Computed values

We ran PET-MAD-S 1.6 (machine-learned potential) on HfAu4Al (Cmmm) and found that its shear modulus (Hill average) is 33.52 GPa, its Young's modulus (Hill average) is 93.06 GPa, its Poisson's ratio (Hill average) is 0.388, its longitudinal speed of sound in a polycrystal is 3.419 km/s, its transverse speed of sound in a polycrystal is 1.461 km/s and its elastic Debye temperature is 189.3 K.
When Pb3CdTe4 (C2/m) is calculated with PET-OMAD-S (machine-learned potential), the shear modulus (Hill average) is 17.93 GPa, the Young's modulus (Hill average) is 47.25 GPa, the Poisson's ratio (Hill average) is 0.318, the longitudinal speed of sound in a polycrystal is 2.867 km/s, the transverse speed of sound in a polycrystal is 1.482 km/s and the elastic Debye temperature is 156.2 K.
When LaSc2Ga2N5 (R-3m) is calculated with PET-OMAD-S (machine-learned potential), the shear modulus (Hill average) is 67.35 GPa, the Young's modulus (Hill average) is 180.9 GPa, the elastic constant C11 is 326.8 GPa, the elastic constant C12 is 200.8 GPa, the elastic constant C13 is 66.10 GPa and the elastic constant C33 is 412.0 GPa.
We ran PET-OMAD-S (machine-learned potential) on α-NiS (P63/mmc) and found that its shear modulus (Hill average) is 19.55 GPa, its Young's modulus (Hill average) is 56.12 GPa, its energy relative to the R3m structure is 93.79 meV/atom, its Poisson's ratio (Hill average) is 0.436, its longitudinal speed of sound in a polycrystal is 5.381 km/s and its transverse speed of sound in a polycrystal is 1.818 km/s.
When Ni5GeAs (P4/mmm) is calculated with SevenNet-l3i5 (machine-learned potential), the shear modulus (Hill average) is 52.23 GPa, the Young's modulus (Hill average) is 141.6 GPa, the elastic constant C11 is 232.5 GPa, the elastic constant C12 is 116.2 GPa, the elastic constant C13 is 147.0 GPa and the elastic constant C33 is 185.9 GPa.
We ran PET-OMAD-S (machine-learned potential) on Sn6GeSi3 (R3m) and found that its shear modulus (Hill average) is 18.95 GPa, its Young's modulus (Hill average) is 50.54 GPa, its elastic constant C11 is 79.10 GPa, its elastic constant C12 is 34.94 GPa, its elastic constant C13 is 33.02 GPa and its elastic constant C33 is 96.11 GPa.
We ran PET-MAD-S 1.6 (machine-learned potential) on IrRhZnSi (F-43m) and found that its shear modulus (Hill average) is 85.81 GPa, its Young's modulus (Hill average) is 228.7 GPa, its elastic constant C11 is 328.6 GPa, its elastic constant C12 is 176.8 GPa, its elastic constant C44 is 93.13 GPa and its Poisson's ratio (Hill average) is 0.332.
When vanadium aluminum carbide (R3m) is calculated with PET-OMat-S (machine-learned potential), the shear modulus (Hill average) is 124.1 GPa, the Young's modulus (Hill average) is 298.9 GPa, the elastic constant C11 is 335.8 GPa, the elastic constant C12 is 70.84 GPa, the elastic constant C13 is 100.2 GPa and the elastic constant C33 is 300.8 GPa. Measurements on V2AlC (P63/mmc) find a shear modulus of 116 GPa (polycrystal, ultrasonic speeds of sound) and a Young's modulus of 235 GPa.
When LiAuH2 (R-3m) is calculated with PBEsol+D3, the shear modulus (Hill average) is 27.22 GPa, the Young's modulus (Hill average) is 69.74 GPa, the elastic constant C11 is 82.57 GPa, the elastic constant C12 is 40.03 GPa, the elastic constant C13 is 27.32 GPa and the elastic constant C33 is 126.5 GPa.
When Sr2Mg2Pt2Si3Ge (C2) is calculated with DFT-PBEsol, the shear modulus (Hill average) is 53.00 GPa, the Young's modulus (Hill average) is 131.9 GPa, the Poisson's ratio (Hill average) is 0.245, the longitudinal speed of sound in a polycrystal is 4.854 km/s, the transverse speed of sound in a polycrystal is 2.822 km/s and the elastic Debye temperature is 347.9 K.
We ran DFT-PBEsol on ZrNi6Si4 (P-6m2) and found that its shear modulus (Hill average) is 86.89 GPa, its Young's modulus (Hill average) is 228.5 GPa, its elastic constant C11 is 307.1 GPa, its elastic constant C12 is 161.5 GPa, its elastic constant C13 is 146.8 GPa and its elastic constant C33 is 328.3 GPa.
We ran SevenNet-l3i5 (machine-learned potential) on LaPtAl4Ge2 (R-3m) and found that its shear modulus (Hill average) is 26.55 GPa, its Young's modulus (Hill average) is 72.49 GPa, its elastic constant C11 is 129.1 GPa, its elastic constant C12 is 73.49 GPa, its elastic constant C13 is 69.19 GPa and its elastic constant C33 is 126.1 GPa.